Simulation summary

With DFT-PBEsol, we obtain for Pb$_{2}$ZrNbO$_{6}$ [Fm-3m] (+2.4% biaxial strain in the (001) plane, other dimensions held) a mean nearest-neighbor separation of 2.213 Å, a minimum first-shell distance around Zr of 2.090 Å and a first-shell Zr bond distance (max.) of 2.144 Å. Calculations on NaLiMg$_{2}$Pd$_{2}$H$_{6}$ [P-3m1] with revPBE yield a near-Fermi-level density of states (DOS, window half-width ≈ 0.4 eV) of 0.126 states/eV per atom. Calculations on Cs$_{2}$LiGaI$_{6}$ [P4/mmm] with PBE+D4 yield a near-Fermi-level density of states (DOS, window half-width ≈ 0.2 eV) of 0.252 states/eV per atom. Calculations on Fe3AlH [Pm-3m] with PET-OMat-S (machine-learned potential) yield a ΔE$_{f}$ of -0.18 eV/atom. Calculations on InSbPAs [Pmm2] with DFT-PBE yield a volume of 24.5 Å^3/atom. Calculations on YAlGa$_{2}$N$_{4}$ [I-4] (-0.8% uniaxial strain along [001]) with DFT-r2SCAN yield a calculated smallest direct gap of 2.955 eV. Calculations on In$_{3}$As$_{2}$Sb [Cm] (Cm order with 50% unlike pairs) with DFT-r2SCAN yield a theoretical density of 5.557 g/cc, a mean nearest-neighbor separation of 2.675 Å, a lattice parameter along the a axis of 22.98 Å, a length of lattice vector b of 4.433 Å, a lattice constant c of 7.668 Å and a lattice parameter β (conventional cell) of 109.4 deg. Calculations on SrCaTi$_{2}$O$_{6}$ [Fm-3m] with rSCAN (remark: doubtful: it includes the strain energy of another functional's geometry) yield a ΔE$_{f}$ of -3.47 eV/atom. Calculations on GeSi$_{4}$ [Cm] (-1% biaxial strain in the (100) plane) with DFT-PBE yield a strain energy of 2.538 meV atom⁻¹ and a ⟨σ$_{∥}$⟩ (tension positive) of -1.933 GPa. Calculations on Ti$_{2}$Ru$_{4}$PtAl$_{3}$ [R3m] (-3% uniaxial strain along [0001]) with DFT (LDA) yield a volume of 13.3 Å^3/atom. With DFT-r2SCAN, we obtain for zinc-blende cadmium telluride (-1% biaxial strain in the (111) plane) a calculated smallest direct gap of 1.157 eV. Experiment gives unstrained CdTe (F-43m) a band gap of 1.56 eV (0 K). With DFT-PBEsol, we obtain for MnPtPdNi [Pmmm] a magnetic moment of 1.15 μ_B/atom. Calculations on Ti$_{2}$MoAlC$_{2}$ [P6$_{3}$mc] (at 5 GPa) with DFT-r2SCAN yield a volume of 12.1 Å^3/atom. Calculations on ZrTi$_{3}$Si$_{4}$ [Pm] (+1.5% biaxial strain in the (001) plane, other dimensions held) with DFT (LDA) yield a calculated electronic band gap of 0.00 eV. Calculations on Zn$_{2}$As$_{3}$I [C2/c] with DFT-PBE yield a harmonic average of the effective mass of holes over crystal directions of 0.471 m₀. Calculations on SrNbSbS$_{6}$ [P312] (+3% uniaxial strain along [0001]) with DFT (LDA) yield a lattice parameter along the a axis of 6.367 Å, a lattice constant c of 6.276 Å, a theoretical density of 3.728 g/cc, a mean nearest-neighbor separation of 2.488 Å, a minimum first-shell distance around S of 2.418 Å and a first-shell S bond distance (max.) of 2.494 Å. With LDA (VWN), we obtain for InAl$_{2}$N$_{3}$ [Cmc2$_{1}$] (+2% biaxial strain in the (001) plane) a calculated smallest direct gap of 2.017 eV. With EAM (force field), we obtain for Pt$_{4}$Pd [C2/m] (-0.5% biaxial strain in the (001) plane) a volume of 14.9 Å^3/atom. With DFT-PBEsol, we obtain for In$_{3}$GaO$_{6}$ [R3] (-1% biaxial strain in the (0001) plane) a lattice parameter along the a axis of 5.338 Å, a lattice constant c of 14.37 Å, a theoretical density of 7.164 g/cc, a mean nearest-neighbor separation of 2.041 Å, a minimum first-shell distance around In of 2.102 Å and a first-shell In bond distance (max.) of 2.269 Å. With HSE06@PBE, we obtain for a sheet of GeSb2Se2Te2 (remark: doubtful: the step to a band edge, which was taken from another method's bands, may not hold here) an electron affinity of 4.90 eV. Calculations on Mo$_{2}$Ni [P-3m1] with DFT-PBEsol (remark: doubtful: the cell is unstable against strain in DFT) yield a single-crystal elastic constant C11 of 235.0 GPa, a single-crystal elastic constant C12 of 385.9 GPa, a single-crystal elastic constant C13 of 144.5 GPa, a single-crystal elastic constant C33 of 424.8 GPa and a single-crystal elastic constant C44 of -64.43 GPa. With GFN1-xTB (tight binding), we obtain for TiO2-II [Pbcn] a harmonic average of the effective mass of holes over crystal directions of 1.051 m₀. When TiO2 (anatase, I41/amd) is measured, the hole mass is 0.8 m_e. With PBE0@PBE, we obtain for orthorhombic lanthanum lutetium oxide (+3% uniaxial strain along [001], other dimensions held) a calculated electronic band gap of 7.92 eV. Experiment gives LaLuO3 (Pnma) an optical gap of 5.6 eV (at an unstated temperature, on a single crystal). Calculations on face-centered cubic silver (at 5 GPa) with DFT-r2SCAN yield a near-Fermi-level density of states (DOS, window half-width ≈ 0.2 eV) of 0.249 states/eV per atom, a ⟨v$_{F}$⟩ of 14.92 10⁵ m/s, a direction-averaged ω$_{p}$ of 9.499 eV and a direction-averaged resistivity scaling figure of merit (ρ$_{0λ}$) of 8.288 10⁻¹⁶ Ω m². When Ag (Fm-3m) at ambient pressure is measured, the plasma energy is 9.01 eV (Drude fit by eye to infrared optical constants). With DFT-r2SCAN, we obtain for HfZrGe$_{2}$O$_{8}$ [Amm2] (on the lattice of HfZrTi2O8) a m$_{e}$* of 0.26 m₀. Calculations on Ag$_{3}$Sb [Pmm2] with DFT-PBEsol (remark: without LO-TO splitting) yield a highest-frequency Γ mode without LO–TO splitting of 155 cm-1. Calculations on CoIrNi$_{2}$Si$_{4}$ [Pm] with DFT-r2SCAN (remark: doubtful: it includes the strain energy of another functional's geometry) yield a ΔE$_{f}$ of -0.53 eV/atom. With DFT-PBEsol, we obtain for Ba$_{2}$FeNbO$_{6}$ (barium iron niobate) [P4/mmm] (no spin) an E − E$_{FM}$ (reference started ferromagnetic) of 912.4 meV per Fe atom. Calculations on SrHfRu$_{4}$Si$_{4}$ [C2/m] (+1.6% biaxial strain in the (010) plane) with RPBE yield a near-Fermi-level density of states (DOS, window half-width ≈ 0.2 eV) of 0.503 states/eV per atom. With DFT-PBEsol, we obtain for ZrTiO$_{4}$ (zirconium titanate) [Pc] a ΔE$_{f}$ of -3.31 eV/atom. Experimentally, ZrTiO4 (Pbcn) has a formation enthalpy of -2024.1 kJ/mol (298 K). Calculations on purple plague (AuAl$_{2}$) [Fm-3m] (-1% uniaxial strain along [111]) with PET-OMAD-S (machine-learned potential) yield a volume of 18.0 Å^3/atom. Experimentally, unstrained AuAl2 (Fm-3m) has a volume of 18.00 Å³/atom (diffraction). With DFT-PBEsol, we obtain for Sc$_{2}$AlN$_{3}$ [Immm] (-1.5% biaxial strain in the (001) plane) a strain energy of 7.747 meV atom⁻¹ and a ⟨σ$_{∥}$⟩ (tension positive) of -7.985 GPa.